Within HSE, a 2D form of GaB3N2P2 (uniaxially strained in-plane by +2%, normal to a shortest lattice vector) is found to have a calculated smallest direct gap of 3.083 eV, an energy relative to the unstrained cell of 5.047 meV/atom and a uniaxial stress, positive in tension of 3.949 N/m.
Sn3O4 in P21/c, monoclinic (+1.5% axial strain along [001] at fixed cross-section) was studied in B3LYP, where its calculated smallest direct gap equals 3.322 eV.
Within revPBE0, C6H5ClN2O2 in Pc, monoclinic (at 2 gigapascals) is found to have a calculated smallest direct gap of 3.054 eV.
Within HSE, ordered Sc0.375Ga0.125Al0.5N in Cm, monoclinic (ε_biax = +1% in the (010) plane) is found to have a calculated smallest direct gap of 4.482 eV, an energy relative to the unstrained cell of 2.273 meV/atom and a mean in-plane stress, positive in tension of 3.122 GPa.
Within MS-B86bl, gahnite (ZnAl2O4) is found to have a calculated smallest direct gap of 4.386 eV.
Within DFT-LDA, Mg2SiO4 in P-3m1, trigonal is found to have a calculated smallest direct gap of 4.793 eV. Experimentally, Mg2SiO4 (forsterite, Pnma) has a band gap of 7.8 eV.
Within HSE, Sc2AlBN4 in P-6m2, hexagonal is found to have a calculated smallest direct gap of 1.470 eV.
Sr2Ca2Bi2Se in I4/mmm (at 4 GPa) was studied in HSE, where its calculated smallest direct gap equals 1.199 eV and its median energy of the optical transitions equals 3.312 eV.
Cd4SnTe5 in Imm2 was studied in GGA-PBEsol, where its calculated smallest direct gap equals 1.226 eV.
Cu2ZnCl4 in I-42m, tetragonal was studied in HSE03, where its calculated smallest direct gap equals 2.859 eV.
Ba2ZnO3 in Immm (+2% uniaxial strain along [100], other dimensions held) was studied in r²SCAN, where its calculated smallest direct gap equals 1.220 eV.
Within HSE06+D3, CSe2 in Pbcn is found to have a calculated smallest direct gap of 3.162 eV and a hole mass (harmonic mean over directions) of 0.953 m_e.
ordered Sc0.25Ga0.25Al0.5N in C2/m, monoclinic was studied in r²SCAN, where its calculated smallest direct gap equals 2.570 eV.
C8H26In2N4 in P-1, triclinic was studied in HISS, where its calculated smallest direct gap equals 4.826 eV.
Within TASK, BiNbO4 in I41/a, tetragonal is found to have a calculated smallest direct gap of 4.051 eV. In the lab, BiNbO4 (P-1) shows an optical gap of 3.36 eV (at an unstated temperature, by diffuse reflectance, on a polycrystal).
Within HSE, SrSnS2 in Amm2, orthorhombic is found to have a calculated smallest direct gap of 1.117 eV.